tetragonal FeGaNV2 (space group P4/mmm, No. 123) was studied in HSE06 (remark: doubtful), where its largest spin moment on one atom equals 2.824 μB.
orthorhombic Hf2P3 (space group Cmcm, No. 63) was studied in MS-PBEl, where its formation energy equals -0.82 eV/atom.
Within WC, rhombohedral In2Ni3Sn3 (space group R-3m, No. 166) is found to have a formation energy of 0.27 eV/atom.
Mg2AsBiO6 (space group R3) was studied in MACE-MPA-0 (machine-learned potential), where its lowest optical phonon at the zone centre (negative if imaginary) equals 117.8 cm⁻¹.
hexagonal ordered Cs2.5K0.5Bi (space group P-6m2, No. 187) was studied in HSE06, where its calculated band gap equals 0.24 eV.
Within r2SCAN, tetragonal AlCu2Se4Tl (space group I-42m, No. 121) is found to have a calculated band gap of 0.00 eV.
orthorhombic MgN2Ti (space group Pnma, No. 62) was studied in r2SCAN, where its density equals 3.636 g/cm³, its mean distance to the nearest neighbour equals 1.976 Å, its lattice constant a equals 6.074 Å, its lattice constant b equals 4.255 Å, its lattice constant c equals 7.081 Å and its mean distance from the Mg site to its 4 nearest neighbours equals 2.121 Å.
Within PET-OMat-S (machine-learned potential), Ni3Cu3Ga2 (space group Pmmm) is found to have a lowest optical phonon at the zone centre (negative if imaginary) of 129.1 cm⁻¹.
SnPb9Si2 (space group P-4m2) was studied in vdW-DF-cx (remark: doubtful: it includes the strain energy of another functional's geometry), where its formation energy equals 0.42 eV/atom.
Within LDA, tetragonal BaGe2Mn2 (space group I4/mmm, No. 139) is found to have a volume of 19.5 Å³/atom.
trigonal Na2Se2Sr (space group P-3m1, No. 164) (under biaxial strain of +2% in the (11-20) plane) was studied in PBEsol+D3(BJ), where its volume equals 26.5 Å³/atom.
Ba2Pb4TiO8 (space group I4/mmm) was studied in PBEsol, where its volume equals 18.0 Å³/atom.
MoPtTe4 (space group P-6m2) was studied in LAK (remark: doubtful: it includes the strain energy of another functional's geometry), where its formation energy equals -0.10 eV/atom.
Within SevenNet-l3i5 (machine-learned potential), tetragonal AlIr7 (space group I4/mmm, No. 139) is found to have a bulk modulus of 342 GPa.
orthorhombic magnesium tetraboride (MgB4) (space group Pnma, No. 62) was studied in r²SCANh, where its calculated smallest direct gap equals 1.319 eV.
Within HSE06, triclinic C4H12F4O2Te2Ge2 (space group P-1, No. 2) (at 4.5 GPa) is found to have a calculated band gap of 4.11 eV.
orthorhombic Ga2Rh2U (space group Fmmm, No. 69) was studied in r2SCAN, where its volume equals 17.8 Å³/atom.
Within rVV10, monoclinic Al2Cu3ScSe6 (space group C2, No. 5) is found to have a bulk modulus of 29 GPa.
Within SCAN, tetragonal O10Sr4Zr3 (space group I4/mmm, No. 139) (uniaxial strain ∥ [100]: +3%) is found to have a calculated smallest direct gap of 3.933 eV.
trigonal CsF6MnV (space group P-31m, No. 162) was studied in SevenNet-0 (machine-learned potential), where its shear modulus (Hill average) equals 11.97 GPa, its Young's modulus (Hill average) equals 31.63 GPa, its highest zone-centre vibration of the computed cell equals 421.4 cm⁻¹, its energy relative to the P312 order equals 59.73 meV/atom, its Poisson's ratio (Hill average) equals 0.321 and its longitudinal speed of sound in a polycrystal equals 3.769 km/s.
hexagonal CoPd5 (space group P-6m2, No. 187) was studied in PBEsol, where its lattice constant a equals 2.713 Å, its lattice constant c equals 13.20 Å, its density equals 11.66 g/cm³, its mean distance to the nearest neighbour equals 2.634 Å, its shortest distance from Co to its first shell of neighbours equals 2.554 Å and its longest distance from Co to its first shell of neighbours equals 2.713 Å.
monoclinic Cd5S2Se4Sn (space group C2/m, No. 12) (at the lattice parameters of SnGe5S2Se4) was studied in r2SCAN, where its density of states within about 0.4 eV of the Fermi level equals 0.064 states/eV per atom.
tetragonal InNi2U2 (space group P4/mbm, No. 127) was studied in LDA, where its density of states within about 0.2 eV of the Fermi level equals 2.373 states/eV per atom, its spin polarisation near the Fermi level equals 68.18 % and its largest spin moment on one atom equals 0.883 μB.
Within r2SCAN, tetragonal CrNi3Pt4 (space group I4/mmm, No. 139) (uniaxial strain ∥ [001]: -2.4%) is found to have a density of states within about 0.2 eV of the Fermi level of 0.977 states/eV per atom, a spin polarisation near the Fermi level of -36.88 % and a largest spin moment on one atom of 2.859 μB.
Within LDA, B2 RuSc is found to have a volume of 15.4 Å³/atom. When it is measured, the volume is 16.43 Å³/atom (diffraction).
Within PBEsol, rhombohedral Ag3Cu2In2Ni (space group R3m, No. 160) is found to have a volume of 15.6 Å³/atom.
Within MACE-MPA-0 (machine-learned potential), orthorhombic AlMg2Ni2 (space group Immm, No. 71) is found to have a shear modulus (Hill average) of 41.19 GPa, a Young's modulus (Hill average) of 105.6 GPa, a Poisson's ratio (Hill average) of 0.282, a longitudinal speed of sound in a polycrystal of 5.739 km/s, a transverse speed of sound in a polycrystal of 3.164 km/s and an elastic Debye temperature of 420.4 K.
Within MACE-MPA-0 (machine-learned potential), tetragonal In3O2Y6 (space group I4/mmm, No. 139) (under biaxial strain of +0.8% in the (001) plane) is found to have an energy relative to the unstrained cell of 1.132 meV/atom and a mean in-plane stress, positive in tension of 0.906 GPa.
triclinic Hf2S8SnZr (space group P1, No. 1) (at 0.5 GPa) was studied in HSE06+D3(BJ), where its calculated band gap equals 1.40 eV.
Within PBEsol, tetragonal AgGa2Mn (space group P4/mmm, No. 123) (remark: without LO-TO splitting) is found to have a highest zone-center phonon frequency of 257 cm-1.
Within LAK, monoclinic ZrO2 (space group P21/c) (+3% shear strain between [010] and [100]) (remark: doubtful: the k-points may have missed a band edge, or a crossing of bands) is found to have a mean electron effective mass of 2.08 m_e.
Within r²SCAN-L, orthorhombic Au2InSn (space group Pmmn, No. 59) (initial space group Pmmn) is found to have a density of states within about 0.2 eV of the Fermi level of 0.335 states/eV per atom.